{"formula": "Li (lithium)", "case": "(11-20)-cut slab, t ≈ 8 Å, outermost Li atoms replaced with Sc", "xc": "r²SCAN", "workfunction [eV]": 3.25}
{"formula": "TaWSe4", "sg": "#8", "case": "free-standing 2D crystal, thickness 1 layer", "xc": "PBE+D3(BJ)", "workfunction [eV]": 5.27}
{"formula": "face-centered cubic gold", "case": "(111) face, 7.1 Å thick film", "xc": "r²SCAN", "remark": "doubtful", "workfunction [eV]": 5.27, "observed": "work function = 5.31 eV ((111) face)"}
{"formula": "HfNi3", "sg": "#166", "case": "(0001) face, 19.0 Å thick film", "xc": "r²SCAN", "workfunction [eV]": 4.59}
{"formula": "YMnAl", "sg": "#129", "case": "(100) face, 4.2 Å thick film", "xc": "LDA", "remark": "doubtful", "workfunction [eV]": 3.25}
{"formula": "Ge4H", "case": "free-standing 2D crystal, fluorine replacing the outermost hydrogen", "xc": "GGA-PBE", "workfunction [eV]": 7.06}
{"formula": "famatinite-type Cu3SbSe4", "case": "(100) face, 8.4 Å thick film", "xc": "r²SCAN", "workfunction [eV]": 5.14}
{"formula": "CoAs", "sg": "Pnma", "case": "(010) surface, 7.0 Å film", "xc": "r2SCAN+rVV10", "remark": "doubtful", "workfunction [eV]": 5.05}
{"formula": "PtPdSi", "sg": "#12", "case": "(100) face, 6.5 Å thick film", "xc": "optB88-vdW", "workfunction [eV]": 4.72}
{"formula": "β-lithium aluminide", "case": "(110) face, 11.2 Å thick film", "xc": "r2SCAN+D3(BJ)", "workfunction [eV]": 4.10}
{"formula": "HfTa2Nb2C5", "sg": "#8", "case": "(010) face, 8.9 Å thick film", "xc": "r²SCAN", "workfunction [eV]": 3.46}
{"formula": "VMoN2", "sg": "#164", "case": "(10-10) face, 7.2 Å thick film", "xc": "GGA-PBEsol", "workfunction [eV]": 4.52}